Crystal, Space group, System, Method, Remark, Result, observed
antifluorite Li2Se, -, "(111) facet, film thickness 6.9 Å", PBEsol, -, calculated lowest direct band-gap energy E_dir 3.187 eV, -
orthorhombic PdSe2, -, "neutral Se antisite on the Pd site, simulation box of 24 atoms", LDA, "doubtful: the average over energy may be far from the value at the Fermi level itself, and can even change the other way", average DOS within approximately ±0.4 eV of the Fermi level 0.560 states/eV per atom, -
ordered ZrGe0.5Si0.5O4, "Cmm2, No. 35", "neutral Zr-site vacancy (site 2 of 2), vs. pure elements, 24 atoms/cell", MACE-MPA-0 (machine-learned potential), -, defect formation enthalpy ΔH_f 14.1 eV, -
RbC8, "P6/mmm, No. 191", "(10-10) facet, film thickness 4.3 Å", MACE-MPA-0 (machine-learned potential), -, γ_surf 2.2 J m-2, -
SnGe2O6, "C2, No. 5", -, B3LYP, -, calculated band-gap energy 4.6 eV, -
Ag2CuAl2, "Immm, No. 71", -, LDA, -, calculated band-gap energy 0.0 eV, -
ordered Al0.75Ga0.25As, "P-43m, No. 215", -, HSE06, doubtful: it includes the strain energy of another functional's geometry, alloy formation enthalpy from the F-43m parent compounds GaAs and AlAs 1.951 meV per atom, -
Pt2GeSi, Pm, "Sb substituting for Ge (site 4 of 4), 1 in 8", r2SCAN, -, a 8.347 Å; lattice parameter b 3.674 Å; lattice parameter c 8.387 Å; ⟨d⟩ from the doped site to its 8 NNs 2.781 Å; atomic volume change ΔΩ/Ω_0 1.872 %, -
zinc-blende CuCl, "F-43m, No. 216", "(110) facet, film thickness 9.4 Å", HSE06, -, calculated lowest direct band-gap energy E_dir 2.746 eV, "bulk CuCl (sphalerite, F-43m): band gap 3.4 eV (4.2 K, direct)"
WAs2, "C2/m, No. 12", "(100) facet, film thickness 16.0 Å", revPBE, -, E_vac − E_F 4.5 eV, -
ilmenite-type LiTaO3, -, -, PBEsol, -, calculated band-gap energy 4.5 eV, LiTaO3 (R3c): band gap 4.71 eV (UV absorption edge)
CuO, -, "(101) film, about 10 Å thick", PBE, -, average DOS within approximately ±0.2 eV of the Fermi level 0.620 states/eV per atom, -
NbWS4, -, free-standing 2D crystal, r2SCAN, -, E_vac − E_F 6.1 eV, -
ordered AlSe0.5S0.5, "P-6m2, No. 187", "Br dopant on a Se site, 1 of 8 replaced", PBE+D3(BJ), "doubtful: the moment doesn't fit the electron count, so bands are partly filled on this k-mesh", net spin magnetisation per cell 0.852 μ_B; largest local spin magnetic moment μ_spin 0.042 μ_B, -
NaFeAs, -, "slab model of the (100) surface, ~8 Å thick, indexed on the ordered crystal's axes, outermost As replaced by Sn", PBE, -, magnetic moment per atom 0.6 μB/atom, -
WGeSi, "C2/m, No. 12", "(100) facet, film thickness 4.1 Å", PBEsol, -, γ_surf 2.0 J m-2, -
HfO2, "Pbca, No. 61", "(001) facet, film thickness 5.1 Å", PBEsol, -, γ_surf 1.6 J m-2, -
Cu2WS2Se2, "Fmm2, No. 42", "free-standing 2D crystal, N = 2 layers", PET-MAD-S 1.6+D3(BJ) (machine-learned potential), -, cleavage energy E_cl 0.4 J m-2, -
Ba2SnPbTi4O12, "Amm2, No. 38", -, PBE, doubtful, m_e* 1.00 mₑ, -
CdGeBr2Cl4, -, free-standing 2D crystal, r2SCAN, doubtful, directional harmonic mean hole mass ⟨1/m_h*⟩⁻¹ 6.063 mₑ, -
GeSSe, "P3m1, No. 156", "free-standing 2D crystal, layer number N = 1", HSEsol, doubtful, electron affinity 5.4 eV, -
rock-salt PbTe, "Fm-3m, No. 225", "neutral Pb antisite on the Te site, Pb-rich limit, 32-atom supercell", PET-OMat-S (machine-learned potential), -, defect formation enthalpy ΔH_f 1.2 eV, -
ordered Mg0.8Zn0.2O, "C2/m, No. 12", "(100) facet, film thickness 12.9 Å", r2SCAN, -, average nearest-neighbor distance 1.994 Å; film thickness (nucleus to nucleus) 11.91 Å; shortest nearest-neighbor distance 1.859 Å, -
beta-Ge3N4, "P6_3/m, No. 176", "(0001) facet, film thickness 4.6 Å", PBEsol, -, electron affinity 5.7 eV, -